According to PET-OMat-S (machine-learned potential), Co2PdPtSi4 (Pm, no. 6) has a G_Hill of 73.60 GPa and a polycrystalline Young's modulus (Hill) of 193.7 GPa. According to PET-OMat-S+D3(BJ) (machine-learned potential), ordered GaTe0.25Se0.5S0.25 (P3m1, no. 156) has a G_Hill of 17.08 GPa, a polycrystalline Young's modulus (Hill) of 42.99 GPa, a stiffness matrix element C11 of 83.19 GPa, a stiffness matrix element C12 of 23.03 GPa, a stiffness matrix element C13 of 10.59 GPa and a stiffness matrix element C33 of 37.24 GPa. According to PET-OMat-S (machine-learned potential), In4Ta3Zr3 (Amm2, no. 38) has a G_Hill of 58.72 GPa and a polycrystalline Young's modulus (Hill) of 150.9 GPa. At the PET-OMat-S (machine-learned potential) level, MoN3TiZr (P3m1, no. 156) shows a G_Hill of 95.78 GPa, a polycrystalline Young's modulus (Hill) of 257.0 GPa, a stiffness matrix element C11 of 368.4 GPa, a stiffness matrix element C12 of 179.3 GPa, a stiffness matrix element C13 of 247.2 GPa and a stiffness matrix element C33 of 364.1 GPa. Experiment gives InSb (F-43m) a shear modulus of 22.1 GPa (isotropic average of measured elastic constants), a Young's modulus of 61.9 GPa (zincblende, isotropic polycrystal average), a C11 of 64.7 GPa (single crystal, 298 K), a C12 of 36.7 GPa (ZnS type, single crystal, adiabatic), a C44 of 30.1 GPa (zincblende) and a Poisson's ratio of 0.27 (sphalerite). According to PET-MAD-S 1.6 (machine-learned potential), InSb-I has a G_Hill of 21.20 GPa, a polycrystalline Young's modulus (Hill) of 54.86 GPa, a stiffness matrix element C11 of 62.41 GPa, a stiffness matrix element C12 of 35.30 GPa, a stiffness matrix element C44 of 28.62 GPa and an isotropic Poisson ratio (VRH) of 0.294. At the PET-OMat-S (machine-learned potential) level, InGa2N3 (Imm2) shows a G_Hill of 84.90 GPa, a polycrystalline Young's modulus (Hill) of 213.6 GPa, an isotropic Poisson ratio (VRH) of 0.258, a hardness (Vickers, empirical estimate) of 12.82 GPa, a polycrystalline P-wave velocity of 6.441 km s⁻¹ and a polycrystalline transverse sound velocity of 3.679 km s⁻¹. At the PET-OMat-S (machine-learned potential) level, ordered AlP0.25As0.5Sb0.25 (Amm2, no. 38) shows a G_Hill of 35.40 GPa, a polycrystalline Young's modulus (Hill) of 89.51 GPa, an isotropic Poisson ratio (VRH) of 0.264, a hardness (Vickers, empirical estimate) of 5.346 GPa, a polycrystalline P-wave velocity of 5.628 km s⁻¹ and a polycrystalline transverse sound velocity of 3.186 km s⁻¹. According to SevenNet-l3i5 (machine-learned potential), O8V3W (Cmmm, no. 65) has a G_Hill of 71.22 GPa and a polycrystalline Young's modulus (Hill) of 191.7 GPa. According to MACE-MPA-0 (machine-learned potential), In2GaAlSe6 (P-6m2) has a G_Hill of 13.57 GPa, a polycrystalline Young's modulus (Hill) of 37.76 GPa, a stiffness matrix element C11 of 77.78 GPa, a stiffness matrix element C12 of 68.36 GPa, a stiffness matrix element C13 of 32.43 GPa and a stiffness matrix element C33 of 97.71 GPa. At the SevenNet-l3i5 (machine-learned potential) level, Hf2O6SnSr (P4/mmm, no. 123) shows a G_Hill of 79.88 GPa, a polycrystalline Young's modulus (Hill) of 206.2 GPa, a stiffness matrix element C11 of 327.1 GPa, a stiffness matrix element C12 of 85.05 GPa, a stiffness matrix element C13 of 83.52 GPa and a stiffness matrix element C33 of 319.4 GPa. According to PBE+D3, Rb2IBr (P4/mmm) has a G_Hill of 6.88 GPa, a polycrystalline Young's modulus (Hill) of 17.54 GPa, a stiffness matrix element C11 of 30.33 GPa, a stiffness matrix element C12 of 4.31 GPa and a stiffness matrix element C13 of 4.49 GPa. At the MACE-MPA-0 (machine-learned potential) level, Mo2P4ReTa (Pmm2, no. 25) shows a G_Hill of 123.2 GPa and a polycrystalline Young's modulus (Hill) of 319.3 GPa.